When TlZn3 (Immm) is calculated with PET-MAD-S 1.6 (machine-learned potential), the volume is 18.9 Å³ per atom.
When Na3Cl2Br (P-6m2) is calculated with DFT (PBE), the theoretical widest gap near the Fermi level is 3.892 eV and the theoretical gap between filled and empty levels is 3.892 eV.
When a (100)-oriented NiIrGe2 surface (Pmn21) (film thickness 5.4 Å) is calculated with r2SCAN meta-GGA (remark: doubtful: it includes the strain energy of another functional's geometry), the surface energy is 1.72 J/m².
When an atomically thin sheet of BiSb3Te6 (Cm) (1-layer) is calculated with MACE-MPA-0+D3(BJ) (machine-learned potential), the formation energy is -0.07 eV per atom.
We ran DFT (PBE) on a (11-20)-oriented TiSiC2 surface (P3m1) (film thickness 6.5 Å) and found that its ionization potential is 4.23 eV.
When Sc2O2S (P63/mmc) is calculated with r2SCAN meta-GGA, the lattice constant a is 3.537 Å and the lattice constant c is 12.57 Å. Experiment gives it a = 3.52, c = 12.519 Å.
When a Sb-for-Ge substitution (SbGe) (next to 4 Ge) in Ge2Si (I-4m2) (1/20 substitution) is calculated with r2SCAN meta-GGA, the lattice constant a is 3.971 Å, the lattice constant c is 16.88 Å, the mean distance from the doped site to its 4 nearest neighbours is 2.632 Å and the change in volume per atom is 1.874 %.
When a (110)-oriented L10 AuPd surface (P4/mmm) (film thickness 6.0 Å) is calculated with DFT (PBEsol), the mean distance to the nearest neighbour is 2.790 Å, the distance between the film's outermost nuclei is 4.005 Å and the shortest distance between two atoms is 2.779 Å.
We ran DFT (PBEsol) on a (110)-oriented ZrSiO4 surface (I41/amd) (film thickness 4.6 Å) and found that its ionization potential is 7.68 eV.
We ran DFT (PBE) on a neutral vacancy on the Pt sublattice (VPt) in PtLi (P-6m2) (36-atom simulation cell) and found that its mean outward shift of the defect site's first shell of neighbours is -0.033 Å and its largest shift of a host atom is 0.068 Å.
When a Br-for-S substitution (BrS) in chalcopyrite AlCuS2 (1/16 substitution) is calculated with DFT (PBE), the lattice constant a is 5.390 Å, the lattice constant c is 10.62 Å, the mean distance from the doped site to its 4 nearest neighbours is 2.977 Å and the change in volume per atom is 2.612 %.
When RhMnP4 (P2/m) is calculated with r2SCAN meta-GGA, the theoretical band gap is 0.00 eV.
When a S-for-Se substitution (SSe) (5-fold site) in wilkmanite (Ni3Se4) (C2/m) (doped with 25% sulfur) is calculated with DFT (PBEsol), the density of states within about 0.4 eV of the Fermi level is 0.611 states/eV per atom.
We ran DFT (PBE) on a Zn-for-In substitution (ZnIn) in ordered Hf2In0.5Al0.5C (P-6m2) (1/4 substitution) and found that its substitution energy is 0.67 eV.
We ran SevenNet-0 (machine-learned potential) on K2Se3 (Cmc21) and found that its volume is 32.4 Å³ per atom. In the lab, K2Se3 (Cmc21) shows a volume of 30.89 Å³/atom (diffraction).
We ran PBE+D3(BJ) on an atomically thin sheet of Bi2Sb4Se6Te3 (C2/m) (layer count 2) and found that its mean distance to the nearest neighbour is 2.871 Å, its height between the outermost atoms is 16.93 Å and its mean spacing of the layers is 9.657 Å.
When a neutral vacancy on the N sublattice (VN) (next to 4 Sc) in ordered Sc0.5Ga0.25Al0.25N (P3m1) (32-atom simulation cell) is calculated with HSEsol, the theoretical widest gap near the Fermi level is 1.080 eV, the theoretical gap between filled and empty levels is 0.532 eV, the net spin moment of the cell is 1 μB and the largest spin moment on one atom is 0.118 μB.
When HgRu2Si (P4/mmm) is calculated with DFT (PBEsol), the formation energy is -0.15 eV per atom.
When ordered LiZnAs0.75P0.25 (P-43m) is calculated with r2SCAN meta-GGA, the mean electronic relative permittivity is 9.802, the long-wavelength refractive index (mean over directions) is 3.131 and the birefringence (extraordinary less ordinary index) is 0.000.
We ran PBE+D4 on a sheet of InSb3Te6 (remark: doubtful) and found that its electron affinity is 4.56 eV.
We ran SevenNet-0 (machine-learned potential) on a (100)-oriented Ni2Fe3 surface (C2/m) (film thickness 5.7 Å) and found that its surface energy is 1.46 J/m².
When PbCaB4C4 (I422) is calculated with DFT (PBE), the transverse speed of sound in a polycrystal is 3.888 km/s and the elastic Debye temperature is 566.7 K.
We ran DFT (PBEsol) on AuCa3 (Pnma) and found that its lattice constant a is 7.761 Å, its lattice constant b is 9.737 Å, its lattice constant c is 6.663 Å, its density is 4.185 g/cm³, its mean distance to the nearest neighbour is 2.981 Å and its shortest distance between two atoms is 2.939 Å. In experiments on AuCa3 (Pnma), a = 7.795, b = 10, c = 6.78 Å (diffraction, on the paper's own axes).
We ran DFT (PBE) on a (010) film of Ta2O5 (about 13 Å thick, with S for the outermost O) and found that its density of states within about 0.2 eV of the Fermi level is 0.585 states/eV per atom.
We ran DFT (PBEsol) on a neutral vacancy on the C sublattice (VC) in Ti2C (Fd-3m) (24-atom simulation cell) and found that its mean outward shift of the defect site's first shell of neighbours is 0.017 Å and its largest shift of a host atom is 0.046 Å.
When a (010)-oriented Ni2Pd3PtSi3 surface (Amm2) (film thickness 15.8 Å) is calculated with DFT-LDA, the density of states within about 0.2 eV of the Fermi level is 0.286 states/eV per atom.
When a neutral Ga-on-Hf antisite defect (GaHf) (13-fold site) in Ga2FeHf6 (P-62m) (27-atom simulation cell) is calculated with DFT (PBEsol), the mean outward shift of the defect site's first shell of neighbours is -0.003 Å and the largest shift of a host atom is 0.058 Å.
When GaIn2P2As (Imm2) is calculated with DFT (PBEsol), the lattice constant a is 4.089 Å, the lattice constant b is 4.107 Å, the lattice constant c is 17.46 Å, the density is 4.940 g/cm³, the mean distance to the nearest neighbour is 2.481 Å and the shortest distance between two atoms is 2.409 Å.
When the (001) surface of Pd2Ni3 (C2/m) (10.9 Å film) is calculated with DFT (PBEsol), the net magnetic moment is 0.58 μB per atom.
We ran DFT (PBEsol) on a (100)-oriented Li3PS4 surface (I-42m) (film thickness 11.1 Å) and found that its surface energy is 0.49 J/m².
We ran r2SCAN+D3(BJ) on a sheet of Cd2AsI (P3m1) (2 layers) (remark: doubtful) and found that its ionization potential is 3.89 eV.
When a substitutional Pb impurity (PbAl) (site 1 of 2) in dhcp Al ((0001)-oriented, in-plane biaxial strain of +2%, 1 of 36 sites doped) is calculated with PET-OMAD-S (machine-learned potential), the substitution energy is 1.30 eV.